| Compound | Symmetry | System | Method | Remark | Result | experiment |
|---|---|---|---|---|---|---|
| Hf₂Ti₂Al₃ | P6/mmm | - | LDA | - | N(E) within ~0.2 eV of E_F 0.529 states/eV per atom | - |
| ordered GeS₁.₅Te₀.₅ | - | nanosheet, in-plane strain: +0.8%, biaxial | WC | - | E_vac − E_F 5.43 eV | - |
| Nd₃GeN | Pm3̄m | - | PET-OMat-S (machine-learned potential) | - | modulus of rigidity (Hill average) 45.28 GPa; VRH-averaged elastic modulus E 114.2 GPa; elastic stiffness c11 166.8 GPa; elastic stiffness c12 35.72 GPa; elastic stiffness c44 35.21 GPa; polycrystalline Poisson's ratio ν (Hill average) 0.261 | - |
| RuWO₅ | C2/c | - | PBEsol | - | N(E) within ~0.4 eV of E_F 0.549 states/eV per atom | - |
| C6H7N3OS | P21/c | at 3 GPa | r2SCAN+D3(BJ)-ATM | - | V/N 8.9 Å^3/atom | C6H7N3OS (P21/c) at ambient pressure: volume = 10.88 Å³/atom (293 K, diffraction) |
| Ba2Zn2PAsO | Cm | - | sX-LDA | - | computed bandgap 1.28 eV | - |
| InTeCl | C2/m | - | HSE06 | doubtful: the cells may differ in a second way, such as a distortion that only some of them made, so their differences needn't come from the stated change | computed bandgap 2.07 eV | - |
| Pt₃Ag₂Cu₂ | C2/m | in the unit cell of Co₃Ag₂Cu₂ | HSE06 | - | N(E) within ~0.2 eV of E_F 0.387 states/eV per atom | - |
| NbVPt₆ | P4/mmm | - | PBEsol+DMFT | - | largest lasting magnetic moment of any d shell in the paramagnetic regime 2.068 μ_B; largest instantaneous d-electron local moment 2.556 μ_B | - |
| CaTiH₆ | R3̄m | - | PET-MAD-S 1.6 (machine-learned potential) | doubtful: the cell is unstable against strain in DFT | modulus of rigidity (Hill average) 21.48 GPa; VRH-averaged elastic modulus E 53.84 GPa; elastic stiffness c11 58.35 GPa; elastic stiffness c12 18.60 GPa; elastic stiffness c13 11.78 GPa; elastic stiffness c33 147.4 GPa | - |
| ZrSnTeS₃ | - | nanosheet | TASK | doubtful | E_vac − E_F 5.55 eV | - |
| ordered Sc₀.₅Ga₀.₅N | P3m1 | - | LDA | - | computed E_g^dir 2.389 eV | - |